DFT results

formula	space group	expt.	method	formation energy from the elements [eV atom⁻¹]
Co$_3$Mo	P$\bar{6}$m2	Co3Mo (P63/mmc): formation enthalpy -0.05493 eV/atom (298 K, solid-electrolyte emf data)	PET-OMat-S (machine-learned potential)	0.2